Computed values

* Ga6Te3Se2S, atomically thin sheet, +3% biaxial strain in its plane: GGA-PBE mean distance to the nearest neighbour 2.528 Å, height between the outermost atoms 5.058 Å, shortest distance from Se to its first shell of neighbours 2.512 Å, longest distance from Se to its first shell of neighbours 2.574 Å
* orthorhombic Fe2CoNi [#47], -1% biaxial strain in the (001) plane: PET-OMat-S (machine-learned potential) energy relative to the unstrained cell 3.037 meV/atom, mean in-plane stress, positive in tension -4.761 GPa
* rhombohedral Cd2Hg2ZnTe5 [#160], -0.75% biaxial strain in the (0001) plane: GGA-PBEsol (remark: doubtful: the gap is so narrow that the bands may be crossed or inverted) computed smallest direct gap 0.026 eV
* tetragonal Ca2H2ClBr [#99], -2% biaxial strain in the (001) plane: GW (G0W0 from PBE) computed smallest direct gap 6.234 eV
* tetragonal Ti4CN3 [#123]: PET-OMAD-S (machine-learned potential) shear modulus (Hill average) 174.7 GPa, Young's modulus (Hill average) 431.2 GPa, elastic constant C11 495.9 GPa, elastic constant C12 202.8 GPa, elastic constant C13 116.5 GPa, elastic constant C33 571.5 GPa
* molybdenum diselenide (MoSe2), atomically thin sheet, on the lattice of MoS2: GGA-PBE ionization energy 5.1 eV
* Ti2TaC2Si [P63mc], +2.25% biaxial strain in the (0001) plane: GGA-PBE volume 13 Å³ per atom
* ScBP2 [P-3m1]: PBE+D3(BJ) volume 14 Å³ per atom
* rhombohedral germanium monotelluride, +2.4% uniaxial strain along [0001]: GGA-PBE lowest optical phonon at the zone centre (negative if imaginary) 123.3 cm⁻¹
* cubic Zn4SeO7 [#216]: PET-MAD-S 1.6 (machine-learned potential) bulk modulus 136 GPa
* B19 WIr [Pmma]: r²SCAN density 20.88 g/cm³, mean distance to the nearest neighbour 2.726 Å, lattice constant a 4.462 Å, lattice constant b 2.772 Å, lattice constant c 4.835 Å, mean distance from the Ir site to its 12 nearest neighbours 2.768 Å; vs observed: a = 4.452, b = 2.76, c = 4.811 Å (diffraction, on the paper's own axes)
* trigonal copper aluminum telluride (CuAlTe2) [#156]: GGA-PBEsol lowest optical phonon at the zone centre (negative if imaginary) 33.53 cm⁻¹
* hexagonal Al2SeS [#187]: PBE+D3 hole mass (harmonic mean over directions) 0.508 m_e
* SnPt3S8, atomically thin sheet: GGA-PBEsol electron effective mass 0.44 electron masses
* hexagonal InPbSi [#194], at 1 GPa: r²SCAN change in volume -1.857 %
* cubic PdPtMn2 [#216]: WC (remark: not the ground state) computed band gap 0.0 eV
* orthorhombic Zr2SiGeO8 [#47]: rigid-ion Morse (force field) volume 11 Å³ per atom
* antimony sulfide (Sb2S3), atomically thin sheet: PW91 ionization energy 6.2 eV
* monoclinic hafnium orthosilicate (HfSiO4) [#7]: GGA-PBE volume 10 Å³ per atom; vs observed: HfSiO4 (I41/amd): volume = 10.73 Å³/atom (diffraction)
* tetragonal EuBi3 [#123], +1.5% biaxial strain in the (001) plane: GGA-PBEsol density of states within about 0.4 eV of the Fermi level 1.137 states/eV per atom, largest spin moment on one atom 6.801 μB
* Janus SnSSe: PET-MAD-S 1.6+D3(BJ) (machine-learned potential) elastic constant C44 10.04 GPa
* orthorhombic TiVO4 [#31]: GGA-PBE magnetic moment 0.2 μB per atom
* orthorhombic Sc2YN3 [#71]: r²SCAN (remark: doubtful) electron effective mass 0.23 electron masses
* tetragonal RuAl2 [#139], -1.5% uniaxial strain along [100], other dimensions held: GGA-PBE computed band gap 0.0 eV; vs observed: unstrained RuAl2 (Fddd): band gap = 0.3 eV (polycrystal, 95% dense, Arrhenius fit of resistivity above 500 K)
* monoclinic ScCu2InO4 [#12], +3% uniaxial strain along [001]: GGA-PBEsol (remark: doubtful) longest distance from Cu to its first shell of neighbours 1.823 Å
* IrTe2 [P-3m1]: LDA density of states at the Fermi level 0.569 states/eV per atom, mean Fermi velocity 6.118 10⁵ m/s
* open-framework Si (Si24) [Cmcm]: vdW-DF-C09 computed smallest direct gap 0.559 eV; vs observed: smallest direct gap = 1.39 eV (powder, optical absorption edge)
* Pr3NiGe2 [Pnma]: GGA-PBE volume 25 Å³ per atom
* tetragonal InCuO [#95]: MACE-MPA-0 (machine-learned potential) lowest optical phonon at the zone centre (negative if imaginary) 21.39 cm⁻¹
* monoclinic HfZrTi2O8 [#3]: WC (remark: doubtful: it includes the strain energy of another functional's geometry) formation energy -3.3 eV per atom
* L12 MnPt3: optB88-vdW bulk modulus 215 GPa
* monoclinic CoPt2NiSi4 [#6], -2% biaxial strain in the (010) plane: r²SCAN energy relative to the unstrained cell 7.966 meV/atom, mean in-plane stress, positive in tension -5.045 GPa